First-principles data

Cu6GeSi [Fm-3m]
functional: isotropic Eliashberg theory in r²SCAN
superconducting critical temperature T_c from the isotropic Eliashberg equations: 0.0 K

NiZnAs [F-43m], spin-orbit: if heavy
functional: isotropic Eliashberg theory in r²SCAN
superconducting critical temperature T_c from the isotropic Eliashberg equations: 3.8 K

ScNb4C4N [I4/mmm], spin-orbit: if heavy
functional: isotropic Eliashberg theory in r²SCAN
superconducting critical temperature T_c from the isotropic Eliashberg equations: 14.1 K

TiAl5 [P2/m], spin-orbit: if heavy
functional: isotropic Eliashberg theory in r²SCAN
superconducting critical temperature T_c from the isotropic Eliashberg equations: 0.2 K

Li3BO [R-3m]
functional: isotropic Eliashberg theory in PBEsol
superconducting critical temperature T_c from the isotropic Eliashberg equations: 3.1 K

SrIr2As2 [P4/nmm], spin-orbit: if heavy
functional: Eliashberg theory (on r²SCAN's linear response, with PBEsol's spin-orbit correction)
superconducting critical temperature T_c from the isotropic Eliashberg equations: 0.4 K
superconducting transition temperature from anisotropic Eliashberg theory in r2SCAN, including any correction for spin-orbit coupling: 0.4 K
λ_e-ph: 0.43
Allen-Dynes logarithmic average frequency ω_ln (r2SCAN, any SOC correction included): 12.5 meV
linear specific heat coefficient γ_el (r2SCAN, incl. any SOC correction): 5.99 mJ/(mol K²)
intrinsic London penetration depth from r²SCAN, with any correction for spin-orbit coupling: 67 nm

rocksalt NbC [Fm-3m]
functional: isotropic Eliashberg theory in PBEsol
superconducting critical temperature T_c from the isotropic Eliashberg equations: 11.3 K
observed: superconducting temperature 11.5 K (B1)

LiV3B8 [P6/mmm], spin-orbit: if heavy
functional: isotropic Eliashberg theory in r²SCAN
superconducting critical temperature T_c from the isotropic Eliashberg equations: 0.0 K

AlB2-type NbB2 [P6/mmm]
functional: isotropic Eliashberg theory in r²SCAN
superconducting critical temperature T_c from the isotropic Eliashberg equations: 12.4 K
observed: superconducting temperature 5.2 K (conflicting reports)

Sc3SeS2 [P-3m1], spin-orbit: if heavy
functional: isotropic Eliashberg theory in r²SCAN
superconducting critical temperature T_c from the isotropic Eliashberg equations: 7.0 K

Nb6NiAl [Pm-3]
functional: isotropic Eliashberg theory in PBEsol
superconducting critical temperature T_c from the isotropic Eliashberg equations: 25.2 K

Sc7O8 [Fm-3m], spin-orbit: if heavy
functional: isotropic Eliashberg theory in r²SCAN
superconducting critical temperature T_c from the isotropic Eliashberg equations: 4.2 K

SrCa3Al3Si5 [P3m1]
functional: isotropic Eliashberg theory in r²SCAN
superconducting critical temperature T_c from the isotropic Eliashberg equations: 2.3 K

Ti4SiN3 [P6_3/mmc]
functional: isotropic Eliashberg theory in r²SCAN
superconducting critical temperature T_c from the isotropic Eliashberg equations: 6.7 K

hexagonal C40 TiSi2
functional: isotropic Eliashberg theory in r²SCAN
superconducting critical temperature T_c from the isotropic Eliashberg equations: 0.1 K

ScS [P6_3/mmc], spin-orbit: if heavy
functional: isotropic Eliashberg theory in r²SCAN
superconducting critical temperature T_c from the isotropic Eliashberg equations: 0.0 K
observed: ScS (Fm-3m): superconducting temperature 4.8 K (by specific heat, on a polycrystal)